Simulation summary

| compound | symmetry | system | experiment | functional | remark | result |
|---|---|---|---|---|---|---|
| ordered PbS0.25Se0.25Te0.5 | P2/m | +5.4% shear strain between [100] and [010] | - | PET-MAD-S 1.6 (machine-learned potential) | - | energy relative to the unstrained structure 6.970 meV per atom; tangential stress 1.314 GPa |
| wurtzite aluminium nitride | - | +0.8% uniaxial strain along [0001] | - | MEAM (force field) | - | energy relative to the unstrained structure 0.501 meV per atom; σ (uniaxial, tension positive) 1.956 GPa |
| TiWO4 | I-4m2 | on the lattice of NbWO4 | - | rev-vdW-DF2 | - | density of electronic states g(E) within roughly 0.2 eV on either side of the Fermi level 0.376 states/eV per atom |
| Li2TaNbO6 | R3 | +3.6% uniaxial strain along [0001] | - | MACE-MPA-0 (machine-learned potential) | - | mean atomic volume 11.2 Å3/atom |
| CaVAsO6 | Cm | -0.5% biaxial strain in the (001) plane | - | DFT-r2SCAN | doubtful | electron band mass 4.52 m₀ |
| In | Pm-3m | at 1 GPa | In (I4/mmm) at ambient pressure: volume = 25.49 Å³/atom (diffraction) | vdW-DF2 | - | mean atomic volume 34.6 Å3/atom |
| titanium niobium silicide (TiNbSi4) | F222 | - | - | DFT (LDA) | - | density of electronic states g(E) within roughly 0.2 eV on either side of the Fermi level 0.264 states/eV per atom |
| Ni | Fm-3m | -1.5% uniaxial strain along [110] | - | PET-OMat-S (machine-learned potential) | - | energy relative to the unstrained structure 2.095 meV per atom; σ (uniaxial, tension positive) -4.284 GPa |
| elemental iron | Fm-3m | +1.6% biaxial strain in the (001) plane, other dimensions held | - | DFT-PBEsol | doubtful | nearest-neighbor distance averaged over all atoms 2.425 angstrom; smallest first-neighbour distance of iron 2.425 angstrom; first-shell Fe bond distance (max.) 2.444 angstrom |
| GeZrO4 | Cmmm | - | GeZrO4 (I41/a): highest zone-centre phonon = 802 cm⁻¹ (powder, Raman spectroscopy) | rigid-ion Morse (force field) | without LO-TO splitting | ω_max(Γ) 956 1/cm |
| GaAl2N3 | P63mc | +5.4% shear strain between [1-100] and [0001] | - | PBE+D4 | - | hole effective mass mh* harmonically averaged over directions 0.686 m₀ |
| Ge3SiO8 | Cmmm | +3% biaxial strain in the (001) plane, other dimensions held | - | PET-OMAD-S (machine-learned potential) | - | energy relative to the unstrained structure 21.66 meV per atom; direction-averaged in-plane stress σip (positive for tension) 11.69 GPa |
| SnSi6Ge7 | C2 | +1% biaxial strain in the (100) plane, other dimensions held | - | HSE06@PBE | - | theoretical Eg^dir 1.348 eV |
| TaAs2 | I4/mmm | - | - | vdW-DF-C09 | - | ΔHf -0.25 eV/atom |
| M'-YTaO4 | P2/c | -2.25% biaxial strain in the (001) plane | - | MACE-MPA-0 (machine-learned potential) | - | energy relative to the unstrained structure 9.377 meV per atom; direction-averaged in-plane stress σip (positive for tension) -5.560 GPa |
| zirconium niobium titanium oxide (ZrNbTi2O8) | C222 | - | - | SevenNet-l3i5 (machine-learned potential) | - | softest optical mode frequency at q = 0 (negative if unstable) 60.81 1/cm |
| Ta3NbC2 | P2/m | - | - | DFT-r2SCAN | - | lattice constant a 5.400 angstrom; cell parameter along the b axis 3.120 angstrom; c-axis length 9.902 angstrom; crystallographic density Dx 13.13 g cm⁻³; nearest-neighbor distance averaged over all atoms 2.192 angstrom; β angle of the conventional unit cell 90.04 deg |
| Ag2PbGeTe4 | Ama2 | -0.8% biaxial strain in the (001) plane | - | DFT-r2SCAN | doubtful | hole effective mass mh* harmonically averaged over directions 0.291 m₀ |
| CsCl-type cobalt monoaluminide | - | - | Debye temperature = 630 K (calorimetric, adiabatic low-temperature calorimetry) | DFT-PBE | - | second-order elastic constant C44 143.7 GPa; Hill-averaged Poisson ratio 0.247; aggregate compressional wave velocity VP 7.310 km/s; aggregate shear-wave velocity VS 4.237 km/s; ΘD (elastic) 619.0 K |
| cubic lead(II) titanate | - | - | C11 = 234 GPa (cubic paraelectric, 783 K), C44 = 62 GPa (cubic paraelectric, 783 K); PbTiO3 (P4mm): Young's modulus = 81 GPa (298 K) | DFT-PBE | - | Voigt–Reuss–Hill shear modulus 90.93 GPa; Young's modulus (Voigt–Reuss–Hill average) 232.1 GPa; second-order elastic constant C11 282.1 GPa; second-order elastic constant C12 118.6 GPa; second-order elastic constant C44 97.64 GPa |
| MgCd2Zn3Se6 | P31m | - | - | DFT-r2SCAN | - | ΔHf -0.90 eV/atom |
| Ni6BSi2 | P-62m | - | volume = 10.38 Å³/atom (diffraction) | DFT-PBE | - | mean atomic volume 10.3 Å3/atom |
| ordered NaMg0.5Zn0.5As | P-4m2 | +2% biaxial strain in the (001) plane, other dimensions held | - | DFT-PBEsol | - | nearest-neighbor distance averaged over all atoms 2.773 angstrom; smallest first-neighbour distance of zinc 2.645 angstrom; first-shell Zn bond distance (max.) 2.645 angstrom |
| osmium ruthenium boride (OsRuB4) | Pmm2 | - | - | DFT-PBE | - | density of electronic states g(E) within roughly 0.2 eV on either side of the Fermi level 0.212 states/eV per atom |
| Ga2SeS | P-6m2 | -0.8% uniaxial strain along [11-20] | - | PBE+D3(BJ) | - | energy relative to the unstrained structure 0.494 meV per atom; σ (uniaxial, tension positive) -0.752 GPa |
| argentic oxide | P4_2/mmc | -0.8% biaxial strain in the (001) plane | unstrained AgO (C2/c): volume = 13.33 Å³/atom (diffraction) | DFT-PBE | - | mean atomic volume 15.1 Å3/atom |
| ordered Hf0.5Zr0.5S2 | - | isolated sheet, +2.4% uniaxial strain along a shortest lattice vector, other dimensions held | - | DFT (LDA) | doubtful | electron band mass 0.41 m₀ |
| Ti3Co3SiGe2 | P-62m | - | - | PET-OMat-S (machine-learned potential) | - | Voigt–Reuss–Hill shear modulus 83.63 GPa; Young's modulus (Voigt–Reuss–Hill average) 215.2 GPa; second-order elastic constant C11 264.9 GPa; second-order elastic constant C12 107.2 GPa; second-order elastic constant C13 129.1 GPa; second-order elastic constant C33 253.9 GPa |
| MoSeTe | P-6m2 | +1% biaxial strain in the (0001) plane | - | rev-vdW-DF2 | - | theoretical energy gap 0.47 eV |
| LaH2F | P6/mmm | -3% uniaxial strain along [11-20], other dimensions held | - | WC | - | energy relative to the unstrained structure 5.402 meV per atom; σ (uniaxial, tension positive) -3.502 GPa |
| calcium iron hafnium oxide (CaFe2HfO6) | R32 | - | - | DFT-r2SCAN | - | magnetization M 0.84 Bohr magnetons per atom |
| HfSnS4 | P-3m1 | +1.2% biaxial strain in the (0001) plane | - | PBE+D3(BJ) | - | softest optical mode frequency at q = 0 (negative if unstable) 26.20 1/cm; direction-averaged optical dielectric constant 8.197 |